formula & symmetry & lab value & functional & remark & computed VBM–CBM gap [eV] \\
\hline
BaSnAsO & P63mc & - & DFT-HSE06 & - & 0.00 \\
Hg2Cd3SeS4 & I-4m2 & - & GW (G0W0 from r2SCAN) & - & 1.08 \\
Li7Pb2 & P-3m1 & - & DFT-r2SCAN & - & 0.00 \\
ZnGeN2 & P21/c & ZnGeN2 (Pna21): band gap 3.4 eV (photoluminescence) & DFT-HSE06 & - & 3.03 \\
ZnP & P-1 & - & DFT-HSE06 & - & 0.24 \\
CsTaB2O6 & Pmn21 & - & DFT-HSE06 & - & 4.97 \\
MgCdTe2 & P3m1 & - & DFT-HSE06 & - & 2.22 \\
YCu4Au3O12 & Im-3 & - & DFT-HSE06 & - & 1.95 \\
LiU2PuS4 & P2/m & - & DFT-HSE06 & - & 0.00 \\
YNiIn6 & P4/mmm & - & DFT-r2SCAN & - & 0.00 \\
Tm2Ti2O7 & Fd-3m & - & DFT-HSE06 & 4f levels left out & 4.41 \\
NbSbSe4 & C2/m & - & DFT-HSE06 & - & 0.00 \\
Ge2PoO6 & P-31m & - & DFT-HSE06 & - & 4.00 \\
Ca2PdCu & Fm-3m & - & DFT-r2SCAN & - & 0.00 \\
C8H16O6S4Sn & C2/c & - & r2SCAN+rVV10 & - & 3.81 \\
C4N4S3 & Pbcn & - & DFT-HSE06 & - & 3.59 \\
CsKSiOS2 & P-1 & - & DFT-HSE06 & - & 4.51 \\
SnSbSe3 & P21/m & - & DFT-HSE06 & - & 0.00 \\
HfV3O9 & Cc & - & DFT-HSE06 & - & 1.84 \\
ZnMnF4 & P21/c & - & DFT-HSE06 & - & 4.48 \\
CaHf4(PO4)6 & R-3 & - & DFT-r2SCAN & - & 5.60 \\
Tl2PdF4 & I4/mmm & - & DFT-HSE06 & - & 3.32 \\
Ag4IBr3 & I-42m & AgBr0.75I0.25 (alloy, Fm-3m): band gap 2.45 eV (4.2 K, analysis of the indirect optical absorption edge) & r2SCAN+rVV10 & - & 1.49 \\
ZrTa6Sn6 & P6/mmm & - & DFT-r2SCAN & - & 0.00 \\